Simulation summary

Ba2ZnN2 (I4/mmm) was studied in WC (remark: doubtful: it includes the strain energy of another functional's geometry), where its formation energy equals -0.49 eV/atom.

HfTi2Zn2Al2 (P2/m) was studied in r2SCAN, where its density of states within about 0.4 eV of the Fermi level equals 0.671 states/eV per atom.

Within r2SCAN+D3(BJ), C14H10Cl4FeO2S7 (P-1) is found to have a largest spin moment on one atom of 3.875 μB.

Hf4FeCuP2 (Pm) (+3% uniaxial strain along [001]) was studied in r2SCAN, where its longest distance from Hf to its first shell of neighbours equals 3.074 Å and its mean transverse strain equals -0.832 %.

Within rev-vdW-DF2, C2Cl4N3P (Cmcm) is found to have a hole mass (harmonic mean over directions) of 1.653 m_e.

RuCu4Al2 (I4mm) was studied in r2SCAN, where its calculated band gap equals 0.00 eV.

Within MACE-MPA-0 (machine-learned potential), CuNb2Se6 (C2/m) (remark: doubtful: it includes the strain energy of another functional's geometry) is found to have a formation energy of -0.60 eV/atom.

Within HSE06, RbKCu2C4 (P-4m2) (at 2 GPa) is found to have a mean electron effective mass of 0.40 m_e.

Within LDA, B20 RuGe (+1.5% uniaxial strain along [001], other dimensions held) is found to have an onset of strong absorption (10 per μm) of 0.301 eV, a reflectance at 589 nm of 54.67 %, a refractive index at 589 nm of 4.447, an extinction coefficient at 589 nm of 3.094, a refractive index at 193 nm of 2.412 and an extinction coefficient at 193 nm of 3.021.

P2Se3 (P-3m1) was studied in HSE06+D3(BJ), where its volume equals 19.6 Å³/atom.

Mg2Co3Ga (R-3m) was studied in HSE06 (remark: doubtful), where its formation energy equals -0.30 eV/atom.

Within PBEsol, MgCdHgTe3 (C2221) is found to have a lowest optical phonon at the zone centre (negative if imaginary) of 19.85 cm⁻¹.

MgLi2SiSe4 (I-42m) was studied in PBEsol, where its median energy of the optical transitions equals 5.993 eV.

VRu7 (Fm-3m) was studied in PBEsol, where its bulk modulus equals 325 GPa.

PtRhNiAl3 (P4mm) was studied in r2SCAN+rVV10, where its formation energy equals -0.92 eV/atom.

Y2Hf2Rh3 (R-3m) was studied in r2SCAN, where its lattice constant a equals 4.548 Å, its lattice constant c equals 24.77 Å, its density equals 9.473 g/cm³ and its mean distance to the nearest neighbour equals 2.798 Å.

Si3As4 (P-43m) (-1.5% uniaxial strain along [111]) was studied in r2SCAN, where its volume equals 21.4 Å³/atom.

Pd5GeP (P4/mmm) (on the lattice of Pd5SnP) was studied in PET-OMAD-S (machine-learned potential), where its bulk modulus equals 140 GPa.

Within PET-MAD-S 1.6 (machine-learned potential), Sn5Pb3Si2 (Imm2) is found to have a shear modulus (Hill average) of 17.82 GPa, a Young's modulus (Hill average) of 46.82 GPa, a Poisson's ratio (Hill average) of 0.314, a longitudinal speed of sound in a polycrystal of 3.243 km/s, a transverse speed of sound in a polycrystal of 1.689 km/s and an elastic Debye temperature of 174.0 K.

Within BEEF-vdW, MnZnCu2Te4 (P-42m) (remark: not the ground state) is found to have a density of states within about 0.4 eV of the Fermi level of 0.548 states/eV per atom and a largest spin moment on one atom of 3.712 μB.

Sc4Ag2ZnAl (R-3m) was studied in HSE03 (remark: without LO-TO splitting), where its highest zone-center phonon frequency equals 277 cm-1.

SrIrIn2 (Cmcm) was studied in rSCAN (remark: doubtful: it includes the strain energy of another functional's geometry), where its formation energy equals -0.51 eV/atom.

Within r2SCAN+rVV10, SnGeSTe (Pm) (+1.5% uniaxial strain along [010]) is found to have a volume of 26.6 Å³/atom.

Within PBEsol, RbSeO4 (P-1) is found to have a volume of 18.8 Å³/atom.

Experimentally, unstrained C5FeO5 (C2/c) has a volume of 16.01 Å³/atom (diffraction). C5FeO5 (C2/c) (+1.2% biaxial strain in the (100) plane) was studied in rVV10, where its volume equals 15.4 Å³/atom.

Nb3Si2 (P4/mbm) was studied in HSE06, where its density of states within about 0.2 eV of the Fermi level equals 0.463 states/eV per atom.

Experiment gives GaSe (P63/mmc) a volume of 24.13 Å³/atom (diffraction). Within HSE06+D3, β-GaSe (P63/mmc) is found to have a volume of 25.2 Å³/atom.

Ba2TiSnS6 (P4mm) (-2.4% biaxial strain in the (001) plane) was studied in SevenNet-0 (machine-learned potential), where its volume equals 26.5 Å³/atom.

Zr5MnSb3 (P63/mcm) (spins alternating (0001) planes) was studied in r2SCAN, where its volume equals 21.2 Å³/atom.

Hf3CdC (Cmcm) was studied in PET-OMat-S (machine-learned potential), where its formation energy equals -0.46 eV/atom.

Within rVV10, 2H-MoTe2 (+0.75% biaxial strain in the (11-20) plane) is found to have a hole mass (harmonic mean over directions) of 1.442 m_e, an energy relative to the unstrained cell of 0.787 meV/atom and a mean in-plane stress, positive in tension of 0.621 GPa.

Within MVS, L12 Fe3Ge is found to have a calculated band gap of 0.00 eV.